Calculated properties

Ag2In (space group P63/mmc) by SevenNet-0 (machine-learned potential) -> formation energy -0.01 eV per atom
TiRuO3 (space group R3c) by LAK (remark: doubtful: it includes the strain energy of another functional's geometry) -> formation energy -2.36 eV per atom
PbCdSe2 (space group R-3m) by revPBE -> volume 27.7 Å³ per atom
YHfC4 (space group Pmmm), (001) plane strained biaxially by +0.5% by PET-OMat-S (machine-learned potential) -> volume 10.6 Å³ per atom
Ta2Zr2C3Si (space group R3m) by DFT-LDA -> formation energy -0.71 eV per atom
wurtzite LiF (space group P63mc), +2% (0001) biaxial strain, out-of-plane dimension fixed by DFT (PBEsol) (remark: without LO-TO splitting) -> highest zone-center phonon 506 cm⁻¹; vs experiment: unstrained LiF (Fm-3m): highest zone-centre phonon = 305.2 cm⁻¹
ZrNb7N8 (space group Cmmm) by WC -> formation energy -1.47 eV per atom
ScAlN2 (space group P3m1), -3.6% uniaxial strain along [11-20], other dimensions held by HSEsol -> theoretical band gap 4.46 eV